We ran HSE06 on Nb2O3F3 (P2) and found that its calculated band gap is 0.78 eV.

When ZnSi3ON4 (C2/m) is calculated with HSE06, the calculated band gap is 4.75 eV.

When LuB3O6 (P63/mmc) is calculated with HSE06, the calculated band gap is 5.93 eV.

We ran r2SCAN on NaBa2AgB2O6 (P21/c) and found that its calculated band gap is 2.75 eV.

When TiHgAg2S4 (Pmn21) is calculated with HSE06, the calculated band gap is 1.91 eV.

When In3GdO6 (Ia-3) is calculated with HSE06, the calculated band gap is 3.00 eV.

We ran HSE06 on Cu2GeO3 (C2221) and found that its calculated band gap is 2.61 eV.

We ran HSE06 on VRhIn2Zn2O9 (C2/m) and found that its calculated band gap is 1.22 eV.

When Dy3Au3Sb4 (I-43d) is calculated with HSE06 (remark: 4f levels left out), the calculated band gap is 0.95 eV.

When AlZn2AgO4 (I-42m) is calculated with HSE06, the calculated band gap is 1.92 eV.

We ran DD-r²SCANH with spin-orbit coupling on ZnSi2Se (R3m) and found that its calculated band gap is 1.65 eV.

We ran evGW0 on BaCa2Te3 (P-3m1) and found that its calculated band gap is 3.15 eV.

We ran r²SCAN0 on ReRb3O5 (P-1) and found that its calculated band gap is 5.40 eV.

Experimentally, MoBaO4 (I41/a) has a band gap of 4.43 eV (Urbach fit of absorption edge). When MoBaO4 (I41/amd) is calculated with HSE06, the calculated band gap is 5.42 eV.

When Bi2SeS2 (Pnma) is calculated with r²SCAN+rVV10, the calculated band gap is 1.33 eV.

When AlMgNOF6 (Imma) is calculated with HSE06+D3, the calculated band gap is 2.86 eV.

When RbCs2H3 (P-3m1) is calculated with HSE06, the calculated band gap is 3.44 eV.

When AuSi2P3 (Cc) is calculated with HSEsol, the calculated band gap is 0.65 eV.

When Pb2SrSeS2 (Immm) is calculated with HSE06, the calculated band gap is 1.97 eV.

When PtSbAs (P213) is calculated with HSE06, the calculated band gap is 0.35 eV.

We ran r2SCAN on Sr3BaSi2O8 (P-1) and found that its calculated band gap is 5.48 eV.

When Pr2O2S (P-3m1) is calculated with r²SCAN+rVV10 (remark: 4f levels left out), the calculated band gap is 3.17 eV.

We ran HSE06 on Be3MgSe4 (P-43m) and found that its calculated band gap is 3.63 eV.

We ran HSE06 on In2Ga4O9 (P63/mcm) and found that its calculated band gap is 3.37 eV.

We ran an optimally tuned hybrid with spin-orbit coupling on chalcopyrite BeGeP2 and found that its calculated band gap is 1.63 eV.

When GaLiGe2N4 (I-42m) is calculated with HSE06, the calculated band gap is 3.47 eV.

We ran r2SCAN on Be2Si5N8 (P-42m) and found that its calculated band gap is 3.59 eV.

We ran r2SCAN on hexagonal CuS and found that its calculated band gap is 0.00 eV.

When AuPO4 (C2/c) is calculated with HSE06, the calculated band gap is 3.56 eV.

When In2GaSiS3 (P-3m1) is calculated with an optimally tuned hybrid with spin-orbit coupling, the calculated band gap is 1.81 eV.

We ran r²SCAN+rVV10 on NiNbSrLi2Na3As4 (P1) and found that its calculated band gap is 0.55 eV.

We ran GW (G₀W₀@r²SCAN) on CsCuZnTiSe4 (Pc) (start: r²SCAN) and found that its calculated band gap is 2.84 eV.